Computed values

crystal	space group	system	method	remark	volume per atom [Å^3/atom]	expt.
Al3P2As	Imm2	-	GFN1-xTB (tight binding)	-	21.4	-
MnSe₂	Pa-3	spins alternating (111) planes	GGA-PBE	-	17.4	-
Al₂InN₃	C2/m	-	LDA	-	9.7	-
GaInS₃	R3c	-1.5% biaxial strain in the (0001) plane	GGA-PBEsol	-	19.5	-
Al₃In₂N₈Y₃	Cm	-2.4% biaxial strain in the (001) plane	GGA-PBEsol	-	11.4	-
HfN₃TiZr	P-3m1	P-3m1 order with 33% unlike pairs	MACE-MPA-0 (machine-learned potential)	-	11.2	-
Si₃Sn	R3m	+1.5% biaxial strain in the (0001) plane	LDA	-	23.7	-
AlCr₂O₆V	R3	+2% biaxial strain in the (0001) plane	GGA-PBE	not the ground state	9.9	-
Nb₂O₆PbSr	P4/mmm	+1.2% biaxial strain in the (001) plane	GGA-PBE	-	13.7	-
Al₃As₂P	P3m1	-	PET-OMat-S+D3(BJ) (machine-learned potential)	-	21.9	-
ZrPtSe4	P2/m	at 6 GPa	GFN1-xTB (tight binding)	-	19.4	-
AlLaO₃	P3m1	-	RPBE	-	14.3	AlLaO3 (Pm-3m): volume = 11.08 Å³/atom (diffraction)